formula; space group; system; experimental value; functional; remark; bulk modulus B [GPa]
orthorhombic ordered Hf0.5Ti0.5Ge; Pmn2_1; -; -; PET-OMAD-S (machine-learned potential); -; 128
cubic Li2Y; Fd-3m; -; -; PET-OMat-S (machine-learned potential); -; 22
Ca2In2O5; C2/c; -; -; PBEsol; -; 114
hexagonal Ti4AlGeC2; P-6m2; -; -; PET-OMat-S (machine-learned potential); -; 144
orthorhombic Sn2GeSiO8; Cmm2; -; -; rigid-ion Morse (force field); -; 248
rhombohedral ZnSiN2; R3m; -; -; MACE-MPA-0+D3(BJ) (machine-learned potential); -; 178
rhombohedral GeHfCSn; R3m; -; -; PET-OMAD-S (machine-learned potential); -; 101
rhombohedral TiSn3S8; R-3m; -; -; MACE-MPA-0 (machine-learned potential); -; 48
orthorhombic ordered Ta0.5Nb0.5N; Pmm2; -; -; PET-MAD-S 1.6 (machine-learned potential); -; 275
rock-salt GaN; -; -; bulk modulus = 208 GPa (NaCl type, high-pressure phase, equation-of-state fit, high-pressure X-ray diffraction); PBE; -; 208
orthorhombic ordered Cd0.5Zn0.5Se; Pmc2_1; lattice parameters set to CdZnS2 values; -; Stillinger-Weber (force field); -; 99
CdI2-type FeBr2; -; -; bulk modulus = 21.7 GPa; rev-vdW-DF2; -; 24
ferroselite (FeSe2); -; -; bulk modulus = 121.6 GPa (marcasite-type orthorhombic, single crystal, 300 K, single-crystal X-ray microdiffraction in diamond anvil cell); PBE; -; 125
trigonal NiAs2O6; P-31m; -; -; SevenNet-0 (machine-learned potential); -; 138
rock-salt HfN; Fm-3m; -; bulk modulus = 306 GPa (rock salt); r²SCAN; -; 284
cubic BaTaO3; Pm-3m; -; -; CHGNet 0.3.0 (machine-learned potential); -; 142
WAg; Cmmm; -; -; EAM (force field); doubtful: the cell is unstable against strain in DFT; 207
trigonal Co3PdPt2; P3m1; -; -; MACE-MPA-0 (machine-learned potential); -; 212
CsCl-type KI; -; -; bulk modulus = 10.1 GPa (CsCl structure, high-pressure phase, equation-of-state fit extrapolated to zero pressure, high-pressure X-ray diffraction); r²SCAN; -; 15
In3Al3P3Sb2As; Aem2; -; -; PET-MAD-S 1.6 (machine-learned potential); -; 59
orthorhombic YSc5N6; Pmmm; -; -; MACE-MPA-0 (machine-learned potential); -; 181
trigonal PbSiGe2; P3m1; -; -; PET-OMat-S (machine-learned potential); -; 47
orthorhombic W3MoSe4Te4; Pmm2; -; -; PET-OMat-S+D3(BJ) (machine-learned potential); -; 52
trigonal ordered GaP0.5As0.5; P3m1; -; -; PET-OMAD-S+D3(BJ) (machine-learned potential); -; 78